Simulation summary

| Compound | Symmetry | System | Functional | Remark | Result | experiment |
|---|---|---|---|---|---|---|
| hexagonal HfTiSi | P63/mmc | +1.2% biaxial strain in the (0001) plane | PBEsol | - | lattice constant a 4.545 Å; lattice constant c 5.533 Å; density 8.538 g/cm³; mean distance to the nearest neighbour 2.671 Å; shortest distance from Hf to its first shell of neighbours 2.766 Å; longest distance from Hf to its first shell of neighbours 2.966 Å | - |
| hexagonal Ag3I2Br | P-6m2 | - | PBEsol | doubtful: it includes the strain energy of another functional's geometry | formation energy -0.26 eV per atom | - |
| Zr3S4Se2 | - | two-dimensional (2D) nanosheet | HSE06 | - | ionization energy 6.44 eV | - |
| trigonal Zr3CN2 | P-3m1 | - | PBEsol | - | volume 12.1 Å³ per atom | - |
| Nb3V3Sn2 | R32 | +1.6% biaxial strain in the (0001) plane, other dimensions held | WC | - | calculated band gap 0.00 eV | - |
| hexagonal BN | P-6m2 | +1% biaxial strain in the (0001) plane | rev-vdW-DF2 | without LO-TO splitting | highest zone-center phonon 1291 cm⁻¹ | unstrained BN (hexagonal, AA' stacking, P63/mmc): highest zone-centre phonon = 1366 cm⁻¹ (Raman spectroscopy) |
| rhombohedral AlTi | R-3m | - | WC | doubtful: it includes the strain energy of another functional's geometry | energy relative to the P-6m2 structure 64.97 meV/atom | - |
| MnCoNi2 | Pmmm | -3.6% uniaxial strain along [100], other dimensions held | PET-OMat-S (machine-learned potential) | - | energy relative to the unstrained cell 9.476 meV/atom; uniaxial stress, positive in tension -7.288 GPa | - |
| orthorhombic AlBN2 | Cmm2 | - | HSE06@PBE | - | calculated band gap 3.51 eV | - |
| Sn3ZnO4 | P4mm | - | LDA | - | hole mass (harmonic mean over directions) 0.438 m_e | - |
| D022 Ga3Nb | - | at 5 GPa | MACE-MPA-0 (machine-learned potential) | without LO-TO splitting | highest zone-center phonon 258 cm⁻¹ | - |
| rhombohedral Li2GeWS6 | R3 | - | PET-MAD-S 1.6 (machine-learned potential) | - | formation energy -0.73 eV per atom | - |